Formula  Symmetry  Case  experimental value  Method  Remark  Result
UIrSn  P-62m  -  -  r2SCAN-L  -  electronic DOS in a window of about ±0.4 eV centered on the Fermi energy 1.037 states/eV per atom; spin polarisation in the vicinity of the Fermi level 71.57 %; largest on-site spin moment 2.239 μB
PdAu2Zn2  R-3m  (10-11) surface, 10.8 Å film  -  hybrid DFT (HSE06)  -  electronic DOS in a window of about ±0.2 eV centered on the Fermi energy 0.152 states/eV per atom
sodium lead cadmium chloride Na2PbCdCl6  R3  Ag_Na (site 1 of 2), 1-in-8 replacement  -  DFT (r2SCAN)  -  a 6.987 Å; lattice parameter c 18.82 Å; avg. dopant–NN distance (6 neighbors) 2.783 Å; ΔV/V (per-atom volumes) -0.297 %
lead tin selenide PbSnSe2  P4/nmm  -  -  DFT-PBEsol  -  a 4.251 Å; lattice parameter c 12.07 Å; ρ 7.365 g/cm^3; mean distance to the closest neighbouring atom 2.976 Å; closest atom–atom distance 2.955 Å
InAg2BSe4  I-4  Ga_In, 1-in-4 replacement  -  DFT (r2SCAN)  -  theoretical maximum gap around the Fermi energy 1.024 eV; theoretical HOMO-LUMO gap 1.024 eV
Li2BaSrBi2 intermetallic  P-3m1  -  -  hybrid DFT (HSE06)  -  theoretical minimum direct energy gap 1.166 eV
Nb2Ti2CN3  P4/mmm  (1 1 0) slab, 8.6 Å thin film  -  DFT (r2SCAN)  -  electronic DOS in a window of about ±0.2 eV centered on the Fermi energy 0.426 states/eV per atom
SrPtAs  P-6m2  (11-20) surface, 4.3 Å film  bulk SrPtAs (P63/mmc): band gap 0 eV (a metal, no gap)  hybrid DFT (HSE06)  -  theoretical E_gap 0.0 eV
Ba2CaMg3 intermetallic  P4/mmm  -  -  DFT (r2SCAN)  -  electronic DOS in a window of about ±0.4 eV centered on the Fermi energy 0.905 states/eV per atom
barium copper bismuth sulfide Ba2Cu2BiS5  C2/m  (0 1 0) slab, 6.0 Å thin film  -  hybrid DFT (HSE06)  -  electronic DOS in a window of about ±0.2 eV centered on the Fermi energy 0.421 states/eV per atom
HfZrAs2S2  C2  neutral Zr-on-Hf antisite, 30-atom cell, from the pure elements  -  DFT (r2SCAN)  -  defect formation enthalpy ΔH_f -0.2 eV
Zr2TiCu  P4/mmm  (110) surface, 6.5 Å film  -  hybrid DFT (HSE06)  -  theoretical E_gap 0.0 eV
CaBa2B2S6  C2/m  (1 0 0) slab, 5.0 Å thin film  -  MS2  -  E_vac − E_CBM 1.5 eV
InHgPSe  R3m  -  -  PET-OMat-S (machine-learned potential)  -  formation energy per atom -0.2 eV per atom
potassium bismuth selenide KBiSe2  R3m  V_Bi^0, 28-atom cell, μ_i = μ_i(pure element)  -  vdW-DF-cx  doubtful: it includes the strain energy of another functional's geometry  defect formation enthalpy ΔH_f 4.5 eV
magnesium gold fluoride MgAuF5  P-1  Ag_Mg, 1-in-4 replacement  -  PBEsol+U  doubtful  theoretical maximum gap around the Fermi energy 1.059 eV
Ba3Ir4In4  I-42m  neutral Ir vacancy, 33-atom cell  -  DFT (r2SCAN)  -  electronic DOS in a window of about ±0.4 eV centered on the Fermi energy 0.626 states/eV per atom
yttrium nickel palladium phosphide Y2NiPd7P4  C2/m  two solute atoms far from each other  -  hybrid DFT (HSE06)  doubtful: it includes the strain energy of another functional's geometry  energy change ΔE on forming the pair from isolated defects -0.084 eV
americium oxychloride  P4/nmm  (1 0 0) slab, 5.9 Å thin film  -  hybrid DFT (HSE06)  doubtful: it includes the strain energy of another functional's geometry  γ_surf 0.8 J/m^2
Co2In3AgCu4 intermetallic  Amm2  -  -  TM  doubtful: it includes the strain energy of another functional's geometry  formation energy per atom 0.1 eV per atom
RhCu7 intermetallic  Fm-3m  Cu_Rh^0, in the rhodium-rich limit, using a cell of 32 atoms  -  r2SCAN+SOC  -  defect formation enthalpy ΔH_f 0.0 eV
chromium gallium antimonide CrGa2Sb2  Ibam  (0 1 0) slab, 11.7 Å thin film  -  DFT (r2SCAN)  -  workfunction 4.7 eV
tin arsenide  P63/mmc  (10-10) slab, 10.3 Å thin film  -  DFT-PBEsol  -  γ_surf 0.6 J/m^2
lanthanum manganese silicide LaMnSi  P4/nmm  -  a = 4.181 Å  DFT-PBEsol  -  a 3.979 Å; lattice parameter c 7.507 Å; ρ 6.202 g/cm^3; mean distance to the closest neighbouring atom 2.599 Å; closest atom–atom distance 2.385 Å
Fr2GeP2  Ibam  V_P^0, supercell size: 30 atoms  -  DFT-PBEsol  -  net spin magnetic moment per cell 1 μB; largest on-site spin moment 0.124 μB
yttrium platinum zinc silicide Y3PtZn3Si2  P-62m  -  -  hybrid DFT (HSE06)  -  theoretical E_gap 0.0 eV
TiCuAl intermetallic  P-6m2  Al_Cu^0, 36-atom cell, μ_i = μ_i(pure element)  -  r2SCAN+rVV10  -  defect formation enthalpy ΔH_f -0.5 eV
Mg2VNi9 intermetallic  P4/mmm  Ti_V, 1-in-4 replacement  -  DFT-PBEsol  doubtful: the average over energy may be far from the value at the Fermi level itself, and can even change the other way  electronic DOS in a window of about ±0.4 eV centered on the Fermi energy 1.002 states/eV per atom; spin polarisation in the vicinity of the Fermi level -29.29 %
titanium copper antimonide Ti5CuSb2  C2/c  V_Ti^0 (15-fold site), 32-atom cell, μ_i = μ_i(pure element)  -  SOGGA  doubtful: it includes the strain energy of another functional's geometry  defect formation enthalpy ΔH_f 2.4 eV
TiNbV4 intermetallic  F-43m  neutral vanadium-on-Ti antisite, supercell size: 24 atoms  -  DFT (r2SCAN)  -  mean outward NN displacement Δr around the defect -0.027 Å; maximum host-atom displacement 0.035 Å
NbNi2Al3 intermetallic  P4/mmm  (1 1 0) slab, 6.0 Å thin film  -  DFT-PBEsol  -  electronic DOS in a window of about ±0.2 eV centered on the Fermi energy 0.651 states/eV per atom
vanadium molybdenum boride VMoB2  Pmc21  -  -  hybrid DFT (HSE06)  -  mean atomic volume 10 Å3/atom